Simulation summary

PBEsol ΔSCF on r2SCAN+rVV10 geometries run on hydroxylated (1̄11) face of monoclinic-phase HfO₂ bearing 2.3 terminal and 2.3 bridging OH groups per square nanometer, Cl atom (bonded to Si, and to Hf of the surface; Cl-Si 2.14 Å, Cl-surface Hf 2.99 Å) of intact adsorbed Si(nPr)Cl3, coverage 0.76 × 10¹⁴ cm⁻² (remark: not checked against measurements; at best metastable, as a reacted form is lower) finished: core-level Cl 2p3/2 binding-energy shift (relative to Cl bonded to Si in gaseous Si(nPr)Cl3) = -1.28 eV
LDA run on perovskite (SrTiO₃)_8 containing 4 substitutional Ca at Sr positions, one quasi-random cell, (001) film at -1% biaxial strain, space group Pm, pseudocubic axes a ≤ b, single domain at 0 K and fixed strain (remark: the same calculation in r2SCAN+rVV10 missed its lab check; the perovskite cell's tilts and polarity may come from its cation order; for one orientation of the dopants; the cell is polar, so this may be a frozen ferroelectric's response; omits the quantum motion that keeps real SrTiO3 non-polar) finished: mean zero-frequency dielectric permittivity ε(0) = 108, static dielectric constant perpendicular to the film = 80.7, εs along a = 120, static permittivity εb = 124, static εr along c = 80.7
rev-vdW-DF2 run on (0001) face of beta-Si₃N₄ carrying 6.0 NH₂ sites and 6.0 NH sites per nm², band of the N-H stretch of weakly hydrogen-bonded NH bonded to two Si (2 modes per cell) at the reacting site before the step N-H* + SiH2I2 → N-SiH2I* + HI, 1.5 nm² surface cell (remark: such values missed their lab check in r2SCAN+rVV10) finished: intensity-weighted band center in the harmonic approximation = 3260 cm⁻¹
PBE0-D3(BJ)/SMD//B3LYP-D4 with no outer waters run on Cu(H₂O)₄+ + C₂H₂N₃- = Cu(C₂H₂N₃)(H₂O) + 3 H₂O (in aqueous solution), ligand, in any protonation state: 1,2,3-triazole (remark: the same calculation in ωB97M-V/SMD missed its lab check; the method's mean absolute error on like measurements is 8.8 log units) finished: base-10 logarithm of the binding constant K at 25 °C = 14.0
ωB97M-V//ωB97X-D3(BJ) run on gas-phase dissociative ionization e⁻ + (SiMeCl2)2 → SiMeCl2⁺ + SiMeCl2 + 2 e⁻, parent molecule: 1,1,2,2-tetrachloro-1,2-dimethyldisilane (remark: not checked against measurements) finished: 0 K thermochemical threshold energy = 10.58 eV
HSE06 ΔSCF on r2SCAN geometries run on low-density a-InGaZnO₄ model with ρ = 5.24 g·cm⁻³, O atom (neighbours Ga at 1.84 Å (which has 4 O), Ga at 1.88 Å (4 O), In at 2.24 Å (6 O); 3.07 Å from the defect) at an O vacancy holding one H (charge -1; as H on metal; the missing O was bonded to 1 In and 2 Zn; nearest metals Zn at 1.9 Å, In at 2.4 Å, Zn at 2.8 Å, Ga at 3.2 Å and Ga at 3.4 Å) (remark: not checked against measurements; a learned potential made the glass; metals trap two of the electrons, and in HSE06 such forms are almost never as stable as charge +1; without the cell's charged background, about 0.2 eV higher per unit of positive charge) finished: O 1s core-level binding energy shift relative to the O average in the defect-free film = 0.35 eV
ωB97M-V//ωB97X-D3(BJ) run on gas-phase dissociative electron attachment e⁻ + Ru(MeCp)2 → Ru(MeCp)⁻ + MeCp (remark: not checked against measurements; a ground state's spin is unsure) finished: 0 K thermochemical threshold energy = 5.50 eV
ωB97M-V//PBE0-D3(BJ) run on gas-phase reaction SnMe3(NHMe) → SnMe3 + NHMe (remark: not checked against measurements) finished: DH_298 (bond dissociation enthalpy) = 289.0 kJ mol⁻¹, reaction Gibbs energy, ΔrG, at T = 298 K and p = 1 bar = 240 kJ mol⁻¹, reaction Gibbs energy, ΔrG, at T = 500 K and p = 1 bar = 206 kJ mol⁻¹, reaction Gibbs energy, ΔrG, at T = 700 K and p = 1 bar = 172 kJ mol⁻¹
RPBE run on Heusler Ga₂RhLi (remark: not checked against measurements) finished: λep = 0.914, transport electron-phonon coupling constant λtr = 0.936, logarithmic mean phonon energy, ω_log = 9.57 meV [expt.: electron–phonon coupling constant = 0.52 (polycrystal, by McMillan's formula, inverted McMillan formula from Tc and the Debye temperature)]
r2SCAN+rVV10 run on bare TiN(100), reaction Mo(PhEt)2 → Mo(PhEt)* + PhEt* (Mo(PhEt)2 = bis(ethylbenzene)molybdenum) at a full inhibitor layer of aniline (bound by aniline → C6H6N* + ½ H2; 4.5 per nm²), 1.78 nm² cell (remark: not checked against measurements; a structure isn't fully relaxed; a surface atom is drawn up, over an unknown barrier; from a constrained structure, not a true saddle; its electronic state is in doubt) finished: TS energy relative to separated reactants = 4.71 eV, ΔETS, inhibited minus uninhibited surface, each at its best site = 4.74 eV
r2SCAN-D4//ωB97X-D3(BJ) run on H⁻/GeH₂(thf) DEA channel (gas phase, GeH(thf) as the neutral fragment), thf: tetrahydrofuran (remark: not checked against measurements) finished: 0 K thermochemical threshold energy = 2.26 eV
PBEsol run on wurtzite Al₀.₇₅Sc₀.₂₅N doped with 16.7% La on the cation sites, 0 GPa, Al₂₈Sc₁₂La₈N₄₈ quasirandom supercell, single configuration (remark: not checked against measurements) finished: lattice constant a = 3.367 angstrom, lattice constant c = 5.181 angstrom
ωB97M-V//ωB97X-D3(BJ) run on gaseous c-C5F8, name: octafluorocyclopentene finished: weight of C-centered 2p orbitals in the vertical-ionization hole orbital = 60 %, weight of F-centered 2p orbitals in the vertical-ionization hole orbital = 33 %, proportion of the orbital losing an electron on vertical ionization that is not described by the free atoms' occupied shells = 7 %, √⟨r²⟩ of the orbital emptied upon vertical ionization = 1.5 angstrom
r2SCAN run on amorphous In2O3, In atom (neighbours O at 2.03, 2.10, 2.16, 2.20 and 2.25 Å; nearest metal In at 3.32 Å; 2.56 Å from the defect) at interstitial H (charge +1; as a hydroxyl; nearest metals In at 2.6 Å, In at 2.7 Å, In at 2.8 Å, In at 2.9 Å and In at 3.1 Å) (remark: not checked against measurements; a learned potential made the glass; without the cell's charged background, about 0.2 eV higher per unit of positive charge; with the core hole its sign may differ) finished: initial-state indium 1s core-electron binding energy minus its mean value in the film without defects = 0.31 eV, In 1s BE shift (initial state only, same atom, defective minus pristine) = 0.47 eV
PBEsol run on tetragonal P42/nmc ZrO₂ with In and Ta substituting 6.25% and 6.25% of the cations, respectively, 0 GPa, Zr₂₈In₂Ta₂O₆₄ quasirandom supercell, single configuration (remark: the same calculation in r2SCAN+rVV10 missed its lab check) finished: energy relative to the polar orthorhombic Pca2_1 phase = 31.6 meV per formula unit
HSE06-D3(BJ)//r2SCAN+rVV10 run on GaN(10-10), with one F on each top Ga and one H on each top N, etch step *NH + HF(g) → F (on 1 Ga) + *NH-H (HF splitting its H-F bond), 0.99 nm² cell (remark: not checked against measurements) finished: ΔE‡ relative to the adsorbed reactants = 1.86 eV, barrier height relative to the separated reactants = 1.32 eV, reverse activation energy = 0.40 eV